Calculated properties

Within HSE06 hybrid DFT, a (11-20)-oriented wurtzite manganese monotelluride surface (film 4.4 angstroms in thickness) (remark: not the ground state) is found to have a net spin moment of 2.50 μB per atom.
Within PBEsol+DMFT, a neutral Li vacancy (site 2 of 2) in FeLiO3 in P1, triclinic (supercell size: 30 atoms) (remark: not the ground state) is found to have a largest persistent d-electron local moment in the paramagnet of 2.736 Bohr magnetons and a largest instantaneous d-electron local moment of 3.023 Bohr magnetons.
Within AM05, Hf2CN in P4/nmm, tetragonal (remark: doubtful: it includes the strain energy of another functional's geometry) is found to have a ΔHf of -1.58 eV/atom.
Within r2SCAN meta-GGA, CoNdSi3 in I4mm, tetragonal is found to have a N(E) within ~0.2 eV of EF of 0.980 states/eV per atom, a spin polarization near the Fermi level of 70.47 % and a largest single-site spin moment (m_max) of 2.846 Bohr magnetons.
Within PET-MAD-S 1.6 (machine-learned potential), the (100) surface of Sr3AsBi in Pmmn (7.2 Å film) is found to have a surface energy γ of 0.74 J/m2.
The (010) surface of ZrNiGe in Pnma (7.7 Å film) was studied in r2SCAN meta-GGA, where its N(E) within ~0.2 eV of EF equals 0.765 states/eV per atom.
Within rVV10, a Sc atom occupying a Ge lattice site in germanium disulphide in P4_2/nmc, tetragonal (1 in every 8 substituted) is found to have an a-axis length of 3.510 Å, a c-axis length of 11.24 Å, an average distance from the impurity site to the 4 nearest atoms of 2.519 Å and a volume change per atom of 1.397 %.
Within PET-OMAD-S (machine-learned potential), ZnBeS2 in Pna2_1, orthorhombic is found to have an atomic volume of 16.5 Å3/atom.
Al3Ga3N5Sb in P3m1, trigonal was studied in r2SCAN+rVV10, where its a-axis length equals 3.126 Å and its c-axis length equals 19.06 Å.
Within HSE06 hybrid DFT, Ag2AuPd5 in Pbam, orthorhombic is found to have a N(E) within ~0.4 eV of EF of 0.587 states/eV per atom.
A neutral Nb vacancy in Mg4AlNbO8 in F-43m (56-atom cell) was studied in r2SCAN+rVV10, where its total magnetic moment per cell equals 5 Bohr magnetons and its largest single-site spin moment (m_max) equals 0.810 Bohr magnetons.
Within MACE-MPA-0 (machine-learned potential), a (11-20)-oriented Ni2Co2Fe surface in R3m, rhombohedral (film 4.9 angstroms in thickness) is found to have a surface energy γ of 2.43 J/m2.
Within r2SCAN meta-GGA, Co2Ni3Cu in P-3m1 is found to have an a-axis length of 4.945 Å and a c-axis length of 6.092 Å.
Within DFT (PBEsol), a neutral Te vacancy in a sheet of AlGeTe3 (40-atom supercell, referenced to the pure elements) is found to have an E_f of 0.98 eV.
Within r2SCAN+rVV10, alpha-quartz germanium(IV) oxide in P3_121, trigonal is found to have a theoretical largest gap near EF of 4.199 eV and a theoretical highest occupied to lowest unoccupied eigenvalue gap of 4.199 eV. As measured, it has a band gap of 6.6 eV (hexagonal, quartz type).
SnBa2Te3 in P-3m1, trigonal was studied in r2SCAN meta-GGA, where its atomic volume equals 40.2 Å3/atom.
Within DFT (PBEsol), a (11-20)-oriented Al3GaInSb5 surface in R3m, rhombohedral (film 6.6 angstroms in thickness) is found to have a theoretical electronic band gap of 0.00 eV.
Within HISS, a (11-20)-oriented BiLi2CsBr6 surface in R-3, rhombohedral (film 10.4 angstroms in thickness) is found to have an electron affinity of 3.57 eV.
A neutral Al vacancy (site 3 of 3) in AlGaO3 in Cm, monoclinic (supercell size: 30 atoms) was studied in DFT-LDA, where its theoretical largest gap near EF equals 2.540 eV and its theoretical highest occupied to lowest unoccupied eigenvalue gap equals 0.000 eV. As measured, AlGaO3 (alloy, R-3c) has a band gap of 6.45 eV (film, XPS energy-loss onset).
Within DFT-LDA, the (001) surface of V2Mo5 in C2/m (13.6 Å film) (remark: doubtful: it includes the strain energy of another functional's geometry) is found to have a surface energy γ of 3.78 J/m2.
A Mo atom occupying a Co lattice site in B2 cobalt monoaluminide (1 in every 16 substituted) was studied in SG4, where its N(E) within ~0.4 eV of EF equals 0.546 states/eV per atom.
Within r2SCAN meta-GGA, a Sb atom occupying an Al lattice site in B2 AlIr (1 in every 16 substituted) is found to have a N(E) within ~0.4 eV of EF of 0.525 states/eV per atom.
Br substituting for I (2-fold site) in PoI4 in P-1 (1 in 24) was studied in DD-r2SCANH, where its theoretical largest gap near EF equals 2.541 eV and its theoretical highest occupied to lowest unoccupied eigenvalue gap equals 2.541 eV.
PdCoTi2 in P4/mmm, tetragonal was studied in DFT (PBEsol), where its longitudinal wave speed cL in a polycrystal equals 5.541 km s⁻¹, its polycrystalline transverse sound velocity equals 2.448 km s⁻¹ and its Debye temperature from elastic constants equals 343.0 K.